Within PET-OMat-S (machine-learned potential), tetragonal RuCo2Si6 (ruthenium cobalt silicide) (I4/mmm) is found to have a Voigt–Reuss–Hill shear modulus of 57.75 GPa, a Hill-averaged Young's modulus of 154.5 GPa, an elastic modulus C11 of 218.9 GPa, an elastic modulus C12 of 102.7 GPa, an elastic modulus C13 of 143.9 GPa and an elastic modulus C33 of 213.8 GPa.

Within PBE, orthorhombic Zn3SSeTe (Imm2) is found to have a calculated electronic band gap of 1.16 eV.

rock-salt TiN (Fm-3m) was studied in LDA, where its bulk modulus K equals 322 GPa. In experiments on TiN (Fm-3m), the bulk modulus is 270 GPa (polycrystal, 298 K).

Within revPBE, zinc-blende GaAs (ε = -4.5% along [111], all other strain components zero) (remark: without LO-TO splitting) is found to have an ω_max(Γ) of 273 cm⁻¹. Experiment gives unstrained GaAs (F-43m) a highest zone-centre phonon of 268.2 cm⁻¹ (far-infrared ellipsometry).

WCu (R-3m) (-2.25% biaxial strain in the (0001) plane) was studied in PBEsol, where its cell volume per atom equals 13.5 Å3/atom.

hexagonal intermetallic PtAu (P-6m2) was studied in EAM (force field), where its bulk modulus K equals 165 GPa.

monoclinic ordered Sn0.4Ge0.6Se (C2/m) was studied in PET-OMat-S (machine-learned potential), where its heat of formation equals -0.29 eV per atom.

rhombohedral GaIn6Te6Se (R3m) (-1% (0001) biaxial strain) was studied in PBEsol, where its calculated electronic band gap equals 0.00 eV.

Within PET-MAD-S 1.6 (machine-learned potential), hexagonal ordered Ta0.5Nb0.5N (P-6m2) (P-6m2 ordered phase, 62% dissimilar pairs) is found to have a cell volume per atom of 10.8 Å3/atom.

Within LDA, monoclinic ordered Si0.5Ge0.5 (Cm) (uniaxially strained by -1.2% along [010]) is found to have a directional harmonic mean hole mass ⟨1/mh*⟩⁻¹ of 0.146 mₑ.

rhombohedral ZnHfP2 (zinc hafnium phosphide) (R3m) was studied in PBE, where its calculated smallest direct gap equals 1.525 eV.

trigonal InGaAlSb3 (indium gallium aluminum antimonide) (P3m1) (uniaxially strained by +0.75% along [1-100]) was studied in PW91, where its elastic strain energy equals 0.334 meV/atom and its uniaxial stress (tension positive) equals 0.462 GPa.

Si2CGe (P3m1) (+2.4% uniaxial strain along [11-20]) was studied in PBEsol, where its average Poisson strain equals -0.712 %.

Within PET-MAD-S 1.6 (machine-learned potential), tetragonal PbSi4C5 (I-4) is found to have a Voigt–Reuss–Hill shear modulus of 147.5 GPa, a Hill-averaged Young's modulus of 354.0 GPa, an elastic modulus C11 of 361.1 GPa, an elastic modulus C12 of 95.77 GPa, an elastic modulus C13 of 129.9 GPa and an elastic modulus C33 of 335.4 GPa.

rhombohedral InAlO3 (indium aluminum oxide) (R32) was studied in PBEsol, where its Voigt–Reuss–Hill shear modulus equals 90.14 GPa, its Hill-averaged Young's modulus equals 235.2 GPa, its elastic modulus C11 equals 355.2 GPa, its elastic modulus C12 equals 169.8 GPa and its elastic modulus C13 equals 121.2 GPa.

orthorhombic intermetallic MnCoNi2 (Pmmm) (uniaxially strained by +0.5% along [100]) was studied in PBEsol, where its cell volume per atom equals 10.7 Å3/atom.

hexagonal intermetallic Ni8In3Bi (P-6m2) was studied in r2SCAN, where its cell volume per atom equals 14.0 Å3/atom.

Na2PdC2 (P-3m1) was studied in PBEsol (remark: doubtful), where its directional harmonic mean hole mass ⟨1/mh*⟩⁻¹ equals 0.740 mₑ.

tetragonal SrO2 (strontium oxide) (I4_1/amd) was studied in revPBE (remark: doubtful), where its density of states within about 0.4 eV of the Fermi energy equals 0.526 states/eV per atom.

Within LDA, Si2GeSn (Pmma) (+1.6% uniaxial strain along [100], other dimensions held) is found to have a density of states within about 0.2 eV of the Fermi energy of 0.102 states/eV per atom, an elastic strain energy of 2.220 meV/atom and a uniaxial stress (tension positive) of 1.877 GPa.

Within HSE06@PBE, K3BiSbCl9 (P3m1) is found to have a calculated smallest direct gap of 3.593 eV.

monoclinic intermetallic Co3Ni4Fe (P2/m) was studied in PBE, where its magnetic moment per atom equals 1.29 μ_B/atom.

Within PET-OMat-S (machine-learned potential), tetragonal AgScTe2 (silver scandium telluride) (P4/mmm) (at 1 GPa) is found to have a cell volume per atom of 25.7 Å3/atom.

Within PET-OMat-S (machine-learned potential), NiSi (P63/mmc) (started as NiAs type) is found to have a cell volume per atom of 12.8 Å3/atom. In the lab, NiSi (Pnma) shows a volume of 12.10 Å³/atom (diffraction).

Mg2Hg3Zn3S8 (P3m1) (+1% biaxial strain in the (0001) plane) was studied in HSE06@PBE, where its calculated smallest direct gap equals 1.299 eV.

Within MACE-MPA-0 (machine-learned potential), CsNO (Amm2) (remark: doubtful: it relaxed to a cell whose proportions differ from the given one's by over 8%) is found to have a heat of formation of -0.46 eV per atom.

Within MACE-MPA-0 (machine-learned potential), Sc2Ti2O7 (Fd-3m) (remark: without LO-TO splitting) is found to have an ω_max(Γ) of 795 cm⁻¹.

MoReTe4 (P-6m2) was studied in PBE+D3(BJ), where its density of states within about 0.2 eV of the Fermi energy equals 0.564 states/eV per atom, its spin polarisation of the electronic states near the Fermi level equals 24.34 % and its maximum local spin moment equals 0.491 μ_B.

orthorhombic intermetallic Au4AgIn2Sn (Pmm2) (uniaxially strained by -0.75% along [100]) was studied in r2SCAN, where its cell volume per atom equals 20.7 Å3/atom.

Within PBEsol, monoclinic Ti3CrN4 (titanium chromium nitride) (C2/m) is found to have a cell volume per atom of 9.0 Å3/atom.

β-FeB (Pnma) (-1.6% (001) biaxial strain) was studied in r2SCAN, where its magnetic moment per atom equals 0.90 μ_B/atom. When unstrained FeB (FeB type, Pnma) is measured, the saturation moment per atom is 0.56 μB (bulk magnetic measurements).

Pb2HfTiO6 (P4mm) was studied in PBE, where its directional harmonic mean hole mass ⟨1/mh*⟩⁻¹ equals 0.523 mₑ.